- ordered In0.5Ga0.5S (#187): MACE-MPA-0+D3(BJ) (machine-learned potential) (remark: without LO-TO splitting) highest zone-center phonon 327 cm-1
- S5Se3Sn2Ti2 (#6): rev-vdW-DF2 volume 22 Å³/atom
- MgMnF4 (Cmmm), +1% uniaxial strain along [010]: RPBE largest spin moment on one atom 4.673 μB, energy relative to the unstrained cell 0.596 meV/atom, uniaxial stress, positive in tension 1.496 GPa
- C6Si5Ta (#156), (0001) in-plane biaxial strain of +2%: RPBE density of states within about 0.4 eV of the Fermi level 0.167 states/eV per atom
- cubic perovskite BaO3Ti, -1% strain applied along the [001] axis: GLLB-SC (remark: doubtful) hole mass (harmonic mean over directions) 0.709 m_e
- Co5Fe6Ni (#65), +1% biaxial strain in (001), no Poisson relaxation: EAM (force field) energy relative to the unstrained cell 2.569 meV/atom, mean in-plane stress, positive in tension 3.545 GPa
- Cu2TeSe (P-6m2): PET-OMat-S (machine-learned potential) formation energy 0.0 eV/atom
- AsMn2Na2P (#99): DFT (PBE) lattice constant a 4.040 Å, lattice constant c 6.985 Å, density 3.813 g/cm³, mean distance to the nearest neighbour 2.644 Å
- CeNi4Zr (#216): PET-OMat-S (machine-learned potential) bulk modulus 130 GPa
- Pb2HfSnO6 (P4/mmm): WC (remark: doubtful: it includes the strain energy of another functional's geometry) formation energy -2.0 eV/atom
- ordered Si2.75Ge0.25N4 (#1), +1% strain applied along the [001] axis: SevenNet-l3i5+D3(BJ) (machine-learned potential) volume 11 Å³/atom
- C15 Al2Dy: CHGNet 0.3.0 (machine-learned potential) bulk modulus 79 GPa
- Mo9PtNiCu (P4mm), +2.4% biaxial strain in the (001) plane: DFT (PBEsol) volume 15 Å³/atom
- RuY3 (#62), (001) in-plane biaxial strain of -1%: DFT (PBEsol) volume 25 Å³/atom
- paraelectric LiNbO3 (R-3c), +0.5% biaxial strain in the (0001) plane: SevenNet-0 (machine-learned potential) energy relative to the unstrained cell 0.393 meV/atom, mean in-plane stress, positive in tension 1.121 GPa
- diamond cubic Si (Fd-3m): MACE-MPA-0 (machine-learned potential) shear modulus (Hill average) 49.18 GPa, Young's modulus (Hill average) 124.0 GPa, elastic constant C11 127.3 GPa, elastic constant C12 65.87 GPa, elastic constant C44 67.38 GPa, Poisson's ratio (Hill average) 0.261 [lab value: shear modulus 68.1 GPa (Voigt average of single-crystal constants), Young's modulus 160 GPa (diamond), C11 165 GPa (diamond, Brillouin scattering of the LA mode), C12 63.94 GPa (300 K), C44 79.6 GPa (diamond, single crystal, pure), Poisson's ratio 0.28 (298 K)]